DFT results

Within WC, TaSSe (space group P-6m2) is found to have a DOS near E_F (about ±0.2 eV) of 0.790 states/eV per atom.
Pb6SSe3Te2 (space group P3m1) was studied in HSE03, where its theoretical direct gap E_g,dir equals 0.661 eV.
Ru₄IrCu₃Al₆ (space group Amm2) (+1.5% biaxial strain in the (001) plane, other dimensions held) was studied in DFT-PBEsol, where its DOS near E_F (about ±0.4 eV) equals 0.521 states/eV per atom, its total energy per atom referenced to zero strain equals 8.287 meV atom⁻¹ and its mean in-plane normal stress in the tension-positive convention equals 6.500 GPa.
Within DFT (LDA), cubic perovskite LAO (+0.75% biaxial strain in the (001) plane) (remark: without LO-TO splitting) is found to have a maximum zone-center phonon frequency (no LO-TO splitting) of 719 cm⁻¹.
MgZn₂O₃ (space group Cmc2₁) was studied in DFT (LDA), where its conduction-band effective mass equals 0.25 m_0.
As measured, unstrained CaCH2O3Cl (C2/m) has a volume of 11.88 Å³/atom (diffraction). novgorodovaite (CaCH₂O₃Cl) (+2% biaxial strain in the (001) plane) was studied in SevenNet-l3i5 (machine-learned potential), where its atomic volume equals 12.6 Å³ per atom.
ZrCo₂ (space group Fd3̄m) was studied in DFT-PBE, where its DOS near E_F (about ±0.2 eV) equals 1.222 states/eV per atom.
Fe₃Co₂Pd₅ (space group C2/m) was studied in DFT-PBE, where its DOS near E_F (about ±0.2 eV) equals 0.893 states/eV per atom, its degree of spin polarisation around E_F equals -68.35 % and its largest single-site spin moment (m_max) equals 3.011 μB.
Within DFT-PBEsol, In₃GaSbBi₃ (space group Pmm2) (-0.5% uniaxial strain along [100]) (remark: doubtful) is found to have a DOS near E_F (about ±0.2 eV) of 0.298 states/eV per atom.
Within HSE06@PBE, Sn₂SSe₃ (space group P2/m) (+3.6% biaxial strain in the (001) plane) is found to have a theoretical direct gap E_g,dir of 0.727 eV.
Ca₂Cd₂AlAs (space group P6̄) (+1% biaxial strain in the (0001) plane) was studied in DFT-PBEsol, where its atomic volume equals 23.3 Å³ per atom.
Y₂TaNbO₈ (space group C2) was studied in DFT-PBE, where its hole effective mass (harmonic mean over directions) equals 1.861 m_0.
Within PET-MAD-S 1.6 (machine-learned potential), GaAl₃As₄ (space group P3̄m1) (-3.6% biaxial strain in the (11-20) plane) is found to have a total energy per atom referenced to zero strain of 20.57 meV atom⁻¹ and a mean in-plane normal stress in the tension-positive convention of -5.126 GPa.
chalcopyrite cadmium silicon arsenide was studied in DFT-PBE, where its conduction-band effective mass equals 0.04 m_0.
Within DFT-PBE, SrAl₂Si₂ (space group P3̄m1) (+3% biaxial strain in the (0001) plane) is found to have a strain perpendicular to the (0001) plane of -1.705 %.
ZrHfSi₄ (space group C2/m) was studied in DFT (r2SCAN), where its DOS near E_F (about ±0.4 eV) equals 0.270 states/eV per atom.
Within DFT (LDA), MoSSe (space group P6̄m2) (+1% uniaxial strain along [0001]) is found to have a theoretical direct gap E_g,dir of 0.976 eV.
glaserite-type K₃NaSe₂O₈ was studied in HSE06@PBE, where its theoretical E_gap equals 5.97 eV.
Within DFT-PBEsol, HfTi3N4 (space group C2/m) (-2.4% biaxial strain in the (100) plane) is found to have a longest Hf bond length in the first coordination shell of 2.217 Å and a strain perpendicular to the (100) plane of 1.833 %.
Within RPBE, PbSi₃C₄ (space group Pmm2) is found to have a theoretical direct gap E_g,dir of 1.236 eV.
MgAl₂HfO₆ (space group P4/mmm) was studied in r²SCAN+rVV10, where its hole effective mass (harmonic mean over directions) equals 1.761 m_0, its Hill-averaged shear modulus G_H equals 133.0 GPa, its Young's modulus (Voigt–Reuss–Hill average) equals 333.3 GPa, its stiffness matrix element C11 equals 441.6 GPa and its stiffness matrix element C12 equals 116.2 GPa.
cubic perovskite BZO (at 4 GPa) was studied in DFT-PBE, where its lowest zone-centre optic mode frequency (negative when imaginary) equals 120.8 cm⁻¹.
Ni4AgZn5 (space group P4/mmm) (+1.5% uniaxial strain along [110]) was studied in DFT (r2SCAN), where its DOS near E_F (about ±0.2 eV) equals 0.359 states/eV per atom, its total energy per atom referenced to zero strain equals 0.804 meV atom⁻¹ and its uniaxial stress (tension positive) equals 2.014 GPa.
CoNiGeSi (space group Pmc2₁) was studied in DFT-PBE, where its atomic volume equals 12.8 Å³ per atom.